Calculated properties

Calculations on A15 GaNb3 with AM05 yield a D(E) averaged from about 0.2 eV below to about 0.2 eV above E_F of 1.521 states/eV per atom.

Calculations on CdMgSSe in R3m (-1.5% biaxial strain in the (0001) plane) with DFT (PBEsol) yield a volume of 24.9 Å³ per atom.

Calculations on Nb2Ta4Mo3 in P-3m1 (on the lattice of Nb2W4Mo3) with hybrid DFT (HSE06) yield a calculated band gap of 0.00 eV.

Calculations on BaCa4O5 in C2/m (on the lattice of BaSr4O5) with PBE0-1/3 yield a calculated minimum direct band gap of 6.008 eV.

With DFT (LDA), we obtain for InZrHf in #129 a D(E) averaged from about 0.2 eV below to about 0.2 eV above E_F of 0.932 states/eV per atom.

Calculations on Zr2Se in #129 with DFT (r2SCAN) yield a D(E) averaged from about 0.2 eV below to about 0.2 eV above E_F of 0.600 states/eV per atom, a free-carrier plasma energy averaged over all directions of 2.878 eV, a basal-plane Drude plasma energy ħω_p of 3.338 eV, a c-axis unscreened plasma energy of 1.599 eV, an orientationally averaged ρλ figure of merit of 23.77 10⁻¹⁶ Ω m² and a product of resistivity and electron mean free path in the ab plane of 17.88 10⁻¹⁶ Ω m².

Calculations on Ga3AuCa2 in #8 (-1.6% uniaxial strain along [001]) with DFT (PBEsol) (remark: without LO-TO splitting) yield a highest optical phonon frequency at Γ of 220 cm-1.

In the lab, unstrained InP (F-43m) shows a volume of 25.41 Å³/atom (diffraction). Calculations on wurtzite InP in P63mc (-2.4% biaxial strain in the (11-20) plane) with DFT (PBEsol) yield a volume of 24.6 Å³ per atom.